When hexagonal-diamond Ge ((11-20) plane strained biaxially by +2.4%) is calculated with vdW-DF3-opt2, the volume is 24.1 Å³/atom. In experiments on unstrained Ge (Fd-3m), the volume is 22.63 Å³/atom (298 K, diffraction).
We ran HSE06 hybrid DFT on C1 Hf1 Mo1 N2 Zr1 in Cmcm and found that its volume is 11.4 Å³/atom.
When Fe5 Ir1 in C2/m is calculated with MACE-MPA-0 (machine-learned potential), the volume is 12.5 Å³/atom.
We ran MACE-MPA-0 (machine-learned potential) on ordered Mg$_{0.5}$Cd$_{0.25}$Zn$_{0.25}$Se in P-4m2 ((110) plane strained biaxially by -1%) and found that its volume is 26.8 Å³/atom.
When Br3 Cs1 K2 in Immm (under 4 GPa) is calculated with MACE-MPA-0 (machine-learned potential), the volume is 34.3 Å³/atom.
When Sc2TeS in P63/mmc is calculated with r2SCAN meta-GGA, the volume is 21.0 Å³/atom.
We ran r2SCAN meta-GGA on Ca1 La1 Zn4 in F-43m and found that its volume is 20.3 Å³/atom.
We ran SevenNet-0 (machine-learned potential) on Al1 C2 Hf1 in P4/mmm and found that its volume is 11.5 Å³/atom.
We ran r2SCAN+D3(BJ) on 3R-WS$_2$ ((0001) plane strained biaxially by -2.4%) and found that its volume is 17.3 Å³/atom. In the lab, unstrained WS2 (R3m) shows a volume of 17.74 Å³/atom (diffraction).
When La1 Sr4 in R-3m is calculated with DFT-LDA, the volume is 43.8 Å³/atom.
We ran MACE-MPA-0 (machine-learned potential) on Cd2SnSiBi4 in I-4 and found that its volume is 36.9 Å³/atom.
We ran r2SCAN meta-GGA on CaMgZnAl in F-43m (at 6 GPa) and found that its volume is 19.0 Å³/atom.